DFT results

When Ca3CoC4 (C2/m) is calculated with DFT (PBEsol) (remark: without LO-TO splitting), the highest Γ-point phonon frequency is 1625 1/cm.

When InTaO4 (P2/c) is measured, the highest zone-centre phonon is 829 cm⁻¹ (powder, Raman scattering). We ran r²SCAN+D3(BJ) on InTaO4 (C2/m) (remark: without LO-TO splitting) and found that its highest Γ-point phonon frequency is 969 1/cm.

When Mg3YAu4 (P4/mmm) is calculated with DFT (PBEsol), the volume per atom is 18.8 Å³ per atom.

When Ba3Mn2O8 (R-3m) is calculated with MS0, the maximum local spin moment is 1.558 Bohr magnetons.

When Ba2O2Te (C2/m) is calculated with hybrid DFT (HSE06), the me* is 0.43 m0.

When BaSrIn2N2 (Imma) is calculated with AM05, the density of states within about 0.4 eV of the Fermi energy is 0.211 states/eV per atom.

We ran r²SCAN+rVV10+SOC on CdZn4S3Te2 (R3m) and found that its volume per atom is 23.9 Å³ per atom.

We ran LMBJ on Cs4Au2HCl (P2/m) (remark: doubtful) and found that its me* is 0.72 m0.